With PBE, we obtain for rhombohedral Hf5CN4 (R-3m, No. 166) ((0001)-plane biaxial strain: -2.4%) a strain perpendicular to the (0001) plane of 1.918 %.

With MACE-MPA-0 (machine-learned potential), we obtain for orthorhombic ordered Ta0.75Nb0.25C (Cmmm, No. 65) (-2% strain applied along the [010] axis) an average volume per atom of 11 Å3/atom.

With PET-MAD-S 1.6 (machine-learned potential), we obtain for Cs3Cl2Br (Immm) a modulus of rigidity (Hill average) of 6.13 GPa, a Young's modulus (Voigt–Reuss–Hill average) of 15.91 GPa, a Poisson's ratio (Hill) of 0.299, an aggregate compressional wave velocity V_P of 2.504 km/s, a polycrystalline shear wave velocity of 1.341 km/s and a θ_D from elastic constants of 125.7 K.

With r²SCAN, we obtain for orthorhombic TiVN2 (Pmm2, No. 25) ((010)-plane biaxial strain: +1%) a DOS within ~0.2 eV of E_F of 0.767 states/eV per atom, an average v_F of 2.122 10⁵ m/s, a strain energy per atom of 3.815 meV atom⁻¹ and an avg. in-plane stress (+ = tension) of 7.021 GPa.

With r²SCAN, we obtain for monoclinic LaYSc8Ga2N12 (C2/m, No. 12) a calculated density of 5.107 g/cc, an average nearest-neighbor distance of 2.221 Å, an a-axis lattice constant of 9.236 Å, a unit-cell edge length b of 9.219 Å, a unit cell dimension c of 7.213 Å and a lattice angle β of the conventional cell of 108.6 °.

With LDA, we obtain for tetragonal SnCd2Se3 (I4/mmm, No. 139) an average volume per atom of 23 Å3/atom.

Calculations on a sheet of HfZrSe4 with PBEsol (remark: doubtful) yield an electron effective mass m* of 0.28 m_e.

Calculations on rhombohedral InSb3Se2Te4 (R3m, No. 160) with PBE+D3(BJ) yield a ΔH_f of -0.2 eV/atom.

Calculations on tetragonal ordered EuS0.5Te0.5 (P4/mmm, No. 123) (+1% strain applied along the [001] axis) with PBEsol yield a maximum local spin moment of 7.052 μB.

Calculations on orthorhombic KNbO3 with GW (G0W0@PBE) yield a calculated min. direct gap of 4.063 eV.

Calculations on hexagonal MoN (P63/mmc, No. 194) with PBEsol yield a DOS within ~0.2 eV of E_F of 0.369 states/eV per atom.

Calculations on hexagonal Ru2GeO (P-6m2, No. 187) with LDA yield a DOS within ~0.2 eV of E_F of 1.052 states/eV per atom.

Calculations on tetragonal MnFePtNi5 (P4/mmm, No. 123) ((100)-plane biaxial strain: -3%) with PBEsol yield a net magnetization of 1.2 μB/atom.

Calculations on Sr2ScNbO6 (I4/m) (-1.5% uniaxial strain along [100]) with r2SCANh yield a calculated bandgap energy of 4.3 eV.

With PBE, we obtain for FeMn (Pm-3m) a DOS within ~0.2 eV of E_F of 1.188 states/eV per atom, an average v_F of 2.969 10⁵ m/s, a spin polarization around the Fermi energy of 50.56 % and a maximum local spin moment of 1.642 μB.

Calculations on hexagonal GeSb4Te7 (P-3m1, No. 164) ((0001)-plane biaxial strain: -2%) with rVV10 yield an average volume per atom of 32 Å3/atom.

Calculations on Cs2TlMnF6 (R-3m) with PBE+U yield an average volume per atom of 24 Å3/atom.

With PBEsol, we obtain for tetragonal SrZrO2Se (P4/mmm, No. 123) a ΔH_f of -2.6 eV/atom.

With HSE06@PBE, we obtain for a 2D form of HfZr2S6 (in-plane uniaxial ε = +3%, ⊥ shortest lattice translation, other dimensions kept constant) an ionization potential (IP) of 6.9 eV.

Calculations on orthorhombic ordered Cd0.375Zn0.625O (Amm2, No. 38) (cell parameters taken from Mg3Zn5O8) with HSE06@PBE yield a calculated min. direct gap of 1.873 eV.

With SevenNet-l3i5+D3(BJ) (machine-learned potential), we obtain for rhombohedral Al2O3 (R3m, No. 160) (remark: without LO-TO splitting) a highest phonon wavenumber at q = 0 (without LO–TO splitting) of 834 cm^-1. When Al2O3 (corundum, R-3c) is measured, the highest zone-centre phonon is 751 cm⁻¹ (ceramic, Raman backscattering).

Calculations on C15 Laves phase TaV2 (uniaxial strain ∥ [001]: +2%, transverse dimensions constant) with PBEsol yield a DOS within ~0.2 eV of E_F of 1.520 states/eV per atom, a strain energy per atom of 4.866 meV atom⁻¹ and a stress along the uniaxial loading direction (positive for tension) of 5.222 GPa.

With MS2, we obtain for orthorhombic SnO (Pmn21, No. 31) a calculated bandgap energy of 1.4 eV. As measured, SnO (P4/nmm) has a band gap of 0.7 eV (indirect, optical absorption).

With LDA, we obtain for tetragonal BiRuO3 (P4mm, No. 99) an average volume per atom of 12 Å3/atom.